First-principles data

crystal & symmetry & functional & V/N [Å³ per atom] & lab value \\
\hline
NaCl-type ThN & - & GGA-PBEsol & 17 & volume = 17.07 Å³/atom (diffraction) \\
Ti$_5$Ge$_3$ & P6$_3$/mcm, no. 193 & r²SCAN & 16 & volume = 16.06 Å³/atom (diffraction) \\